{"compound": "Sb₂SeTe₂", "space_group": "R3m", "method": "PBE+D3(BJ)", "calculated smallest direct gap [eV]": 0.199, "expt.": "Sb2SeTe2 (R-3m): band gap 0.34 eV (296 K, optical transmission)"}
{"compound": "ordered W₀.₅Mo₀.₅Te₂", "space_group": "Pmma", "system": "+0.5% [001] uniaxial strain", "method": "PBE0@PBE", "calculated smallest direct gap [eV]": 1.938}
{"compound": "Sr3Hf2ZrO9", "space_group": "P4/mmm", "method": "HSE06@PBE", "calculated smallest direct gap [eV]": 5.721}
{"compound": "Na₂LiAg₂F₅", "space_group": "Imm2", "system": "pressurized to 6 GPa", "method": "HSE06@PBE", "calculated smallest direct gap [eV]": 3.315}
{"compound": "ordered Ba₀.₅Sr₀.₅TiO₃", "space_group": "P4mm", "method": "GW (G0W0@PBE)", "calculated smallest direct gap [eV]": 3.743, "expt.": "Ba0.5Sr0.5TiO3 (alloy, Pm-3m): smallest direct gap 3.96 eV (film, optical transmittance)"}
{"compound": "Sn2Si5Ge7", "space_group": "Imm2", "system": "Imm2 order with 29% unlike pairs", "method": "GGA-PBE", "remark": "doubtful: the gap is so narrow that the bands may be crossed or inverted", "calculated smallest direct gap [eV]": 0.099}
{"compound": "Ge7Si", "space_group": "P3m1", "method": "SCAN", "calculated smallest direct gap [eV]": 0.267}
{"compound": "selenium monosulfide (SeS)", "space_group": "P2", "system": "pressurized to 4.5 GPa", "method": "r2SCAN+rVV10", "calculated smallest direct gap [eV]": 0.574}
{"compound": "CuPt-ordered Ga₀.₅Al₀.₅As", "space_group": "R3m", "system": "pressurized to 1.5 GPa", "method": "GW (G0W0@PBEsol)", "calculated smallest direct gap [eV]": 1.602}
{"compound": "GaSc3N4", "space_group": "P-6m2", "method": "AM05", "calculated smallest direct gap [eV]": 1.185}
{"compound": "InGaSe2", "space_group": "P-3m1", "method": "DFT-LDA", "calculated smallest direct gap [eV]": 0.209}
{"compound": "SnCSi6", "space_group": "P-42m", "system": "+0.75% uniaxial strain along [001]", "method": "B3LYP", "remark": "doubtful: the k-points may have missed a band edge, or a crossing of bands", "calculated smallest direct gap [eV]": 0.835}